- potassium palladium telluride (K2PdTe2) in Cmc21: r²SCAN formation energy -0.93 eV per atom
- D024 TiNi3: GGA-PBE density 7.90 g/cm³, cohesive energy 5.38 eV/atom, states at Fermi level 0.19 per eV per atom
- Se in P-3m1: GGA-PBE volume 26.2 Å³ per atom; vs measured: Se (P21/c): volume = 29.25 Å³/atom (150 K, diffraction)
- potassium cobalt oxide (KCoO2) in P4/nmm: r2SCAN+U density 3.78 g/cm³, energy above competing phases -34 meV/atom; vs measured: density = 3.65 g/cm³ (tetragonal, powder, directly measured, not X-ray density)
- strontium lanthanum iron oxide (SrLa2Fe2O7) in I4mm: a test of r2SCAN+U's magnetic order (no splitting calculated) mean altermagnetic splitting in HSE06 0.000 eV
- magnesium ruthenium silicide (MgRu2Si) in Fm-3m: r²SCAN volume 13.2 Å³ per atom
- CsCr5Te3Se5 in Cm: r²SCAN volume 24.9 Å³ per atom
- iron molybdenum oxide (FeMoO3) in R3c: r2SCAN+U formation energy -1.80 eV per atom